Computed values

CaZn2GeSi in I-4m2 by DFT (LDA) (remark: without LO-TO splitting) → highest phonon wavenumber at q = 0 (without LO–TO splitting) 258 cm-1
Hf2Ag in I4/mmm by PET-OMAD-S (machine-learned potential) → mean atomic volume 20 Å³/atom
Na2PbZnF6 in Fm-3m by DFT-PBEsol → orientationally averaged effective hole mass (harmonic average) 0.838 m₀
Ba2Ca2GaSn in P-1 by BEEF-vdW → mean atomic volume 38 Å³/atom
α-nitrogen (N), at 1 GPa by MACE-MPA-0+D3(BJ) (machine-learned potential) (remark: doubtful: the result may have an error that comes from the set-up or the analysis) → lowest q = 0 optical phonon frequency ν_opt (minus sign if imaginary) 41.03 cm-1
InMnO3 in P6_3/mmc, at 3 GPa by DFT-PBEsol → DOS within ~0.2 eV of E_F 0.156 states/eV per atom, spin polarisation of the electronic states near the Fermi level -25.01 %, maximum spin magnetic moment on a single atom 3.089 Bohr magnetons; vs lab value: InMnO3 (hexagonal manganite, P63cm) at ambient pressure: ordered moment = 3.25 μB (for Mn, 1.5 K, neutron powder diffraction)
TaMoS3Te in P3m1 by r2SCAN+rVV10 (remark: doubtful: a missing or small moment may come from starting with too little spin, or none) → DOS within ~0.2 eV of E_F 0.686 states/eV per atom, maximum spin magnetic moment on a single atom 0.000 Bohr magnetons
W2Nb4C5Si in P3m1 by PET-OMat-S (machine-learned potential) → E_f -0.2 eV/atom
TaN in I4_1md, +2.4% biaxial strain in the (001) plane by GLLB-SC → computed minimum direct energy gap 1.154 eV
SrPtZn2Ga in Imm2 by hybrid DFT (HSE06) → lowest q = 0 optical phonon frequency ν_opt (minus sign if imaginary) 71.90 cm-1
ZrTi2O in Cmmm by MACE-MPA-0 (machine-learned potential) (remark: without LO-TO splitting) → highest phonon wavenumber at q = 0 (without LO–TO splitting) 377 cm-1
Nb2Si3C5 in P3m1 by MACE-MPA-0 (machine-learned potential) → mean atomic volume 12 Å³/atom
HgMoO4 in C2/c, +2.4% biaxial strain in the (100) plane, other dimensions held by hybrid DFT (HSE06) → computed energy band gap 3.6 eV
Ba2SnMnO6 in Fm-3m by WC (remark: not the ground state) → magnetization M 0.3 Bohr magnetons per atom
NiTe in R-3m, +1% uniaxial strain along [1-100] by r2SCAN+D3(BJ) → mean atomic volume 21 Å³/atom; vs lab value: unstrained NiTe (P63/mmc): volume = 18.15 Å³/atom (diffraction)
rhombohedral BiFeO3 by DFT-PBEsol (remark: without LO-TO splitting) → highest phonon wavenumber at q = 0 (without LO–TO splitting) 563 cm-1; vs lab value: highest zone-centre phonon = 525 cm⁻¹ (rhombohedral R3c, bulk sample, E mode, Raman spectroscopy)